Simulation summary

Calculations on lithium yttrium zinc arsenide (LiYZnAs₂) in P3m1, trigonal with r2SCAN+rVV10 yield a net magnetization of 0.00 μB/atom.
Calculations on hexagonal rubidium nickel fluoride (transition: Curie) with r2SCAN+U fit to orders, Monte Carlo yield a TC from Jij fitted to energies of spin configurations of 106 K. As measured, RbNiF3 (P63/mmc) has a Curie temperature of 145 K.
With r2SCAN, we obtain for Na7O2Cl3 in I4/mmm a net magnetization of 0.00 μB/atom.
With mBJ, we obtain for In₂Te₃ (diindium tritelluride) in Cc, monoclinic a band gap calculated with the modified Becke–Johnson potential of 1.06 eV. As measured, In2Te3 (F-43m) has a band gap of 1.0 eV (298 K).
Calculations on the V-Pt-Au compound V₆PtAu in Pm-3, cubic (nonmagnetic calculation) with r2SCAN yield a cell volume per atom of 13.9 Å³ per atom.
With r2SCAN+U, we obtain for silver aluminum chromium oxide (Ag₂AlCrO₄) in P-3m1, trigonal a ΔEf of -1.95 eV per atom.
Calculations on spinel manganese dioxide (compare: structure) with RPBE yield a V_RPBE of 11.54 Å³ per atom, an energy of formation E_f at the RPBE level of -1.515 eV per atom and a largest magnetic moment on any atom in GGA-RPBE of 2.56 Bohr magnetons. Experiment gives MnO2 (P42/mnm) a volume of 9.21 Å³/atom (diffraction). Experiment gives MnO2 (phase not stated) a formation enthalpy of -520 kJ/mol (298 K).
Calculations on Sr3Ti2Nb4O11 in P4/mmm with r2SCAN yield a highest magnetic moment on any atom of 0.25 Bohr magnetons, a spontaneous magnetization of 0.06 T, an absolute spin polarisation at the Fermi level of 7 % and a magnetic energy difference ΔE = E_other − EFM (lowest-energy other order) of 26 meV per magnetic atom.
With r2SCAN+rVV10, we obtain for Ba₂OSe in R-3m, rhombohedral an O p-orbital contribution to the top of the valence band of 9 %.
Calculations on AcSiO₂N in Cmc2₁, orthorhombic with r2SCAN yield a net magnetization of 0.00 μB/atom.
With r2SCAN+U, we obtain for Yb2VO4 in P42/ncm a ΔEf of -3.19 eV per atom.
Calculations on lutetium hafnium tantalum oxide (LuHfTaO₆) in P2/c, monoclinic with r2SCAN yield a ρ of 9.41 g/cc.
With r2SCAN, we obtain for RaPoF₆ in R-3m, rhombohedral a cell volume per atom of 17.4 Å³ per atom.
Calculations on Rb5Au4S8Cl in Pmmm with r2SCAN yield a ρ of 4.97 g/cc, a formation energy ΔEcp relative to the most competing phases of 24 meV atom⁻¹ and a cohesive energy of the solid of 3.19 eV per atom.
Calculations on Hf₆O₉N₂ in Cm, monoclinic with PBE yield a cell volume per atom of 11.8 Å³ per atom.
Calculations on Na₄TaO₄Cl in C2/m, monoclinic with PBE yield a cell volume per atom of 15.2 Å³ per atom.
With r2SCANh, we obtain for BaHfN2 in P4/nmm a theoretical lowest direct bandgap of 2.35 eV, a ρ of 7.99 g/cc and a formation energy ΔEcp relative to the most competing phases of -118 meV atom⁻¹. Measurements on it find a smallest direct gap of 2.18 eV (298 K, diffuse reflectance).
With r2SCAN+rVV10, we obtain for LiHoF₄ (lithium holmium tetrafluoride) in Pmma, orthorhombic a cell volume per atom of 11.5 Å³ per atom.
With r2SCAN+D4, we obtain for Y₆Bi₂Se₅S₇ in Pm, monoclinic a cell volume per atom of 28.1 Å³ per atom.
With r2SCAN+rVV10, we obtain for EuBr₂ (europium dibromide) in Pnma, orthorhombic a cell volume per atom of 29.0 Å³ per atom.
Calculations on K₂C₃O₇ in C2, monoclinic with PBEsol yield a net magnetization of 0.00 μB/atom.
With r2SCAN+rVV10, we obtain for Cs2RhCl6 in Fm-3m a ΔEf of -1.57 eV per atom.
With r2SCAN, we obtain for potassium rhodium telluride (KRhTe₂) in R-3m, rhombohedral a cell volume per atom of 28.2 Å³ per atom.
With PBEsol+DMFT at 600 K with a fixed double counting, paramagnetic, we obtain for CsFe4Sb12 in Im-3 (double counting: fixed, kelvin: 600) a PM-state E_gap (DMFT) of 0.0 eV, a DMFT mass enhancement of 1.8, a DMFT Sommerfeld coefficient per mole of formula units of 145.7 mJ/(mol K²), a largest screened local moment along one axis from paramagnetic DMFT of 0.9 Bohr magnetons and a largest single-axis instantaneous local moment from dynamical mean-field theory of 1.86 Bohr magnetons.
Calculations on LiAuF₄ (lithium tetrafluoroaurate) in P-42c, tetragonal with HSE06 yield a theoretical lowest direct bandgap of 3.97 eV.
Calculations on tetragonal CsPb2Br5 in I4/mcm (gap: HSE06, wavelength: 589, thickness: 500) with r2SCAN+rVV10 with independent particles and HSE06's gap yield a high-frequency dielectric constant ε∞ in the independent-particle approximation of 4.65.
With r2SCAN+rVV10, we obtain for CuCrS₂ (copper chromium disulfide) in R3m, rhombohedral a highest magnetic moment on any atom of 2.73 Bohr magnetons, a spontaneous magnetization of 0.00 T and a magnetic energy difference ΔE = E_other − EFM (lowest-energy other order) of -4 meV per magnetic atom. Experimentally, CuCrS2 (R3m) has an ordered moment of 2.37 μB (for Cr, by neutron diffraction).
With PBE, we obtain for Gd₂C (digadolinium carbide) in P6₃/mmc, hexagonal a net magnetization of 4.92 μB/atom. In experiments on Gd2C (anti-CdCl2-type layered rhombohedral, R-3m), the saturation moment per atom is 5.2 μB (single crystal, 2 K, vibrating sample magnetometry).
With PBE, we obtain for the Mg-Hf-Pd compound MgHf₂Pd₂ in P4/mbm, tetragonal a ΔEf of -0.55 eV per atom.
With r2SCAN, we obtain for potassium lithium arsenide (KLi₂As) in Pmmn, orthorhombic a net magnetization of 0.00 μB/atom.
Calculations on potassium palladium chromium fluoride (KPdCrF₆) in R-3m, rhombohedral with r2SCAN+U yield a highest magnetic moment on any atom of 2.44 Bohr magnetons and a spontaneous magnetization of 0.43 T.
With HSE06, we obtain for BaSr₃S₂F₄ in Pm, monoclinic a net magnetization of 0.00 μB/atom.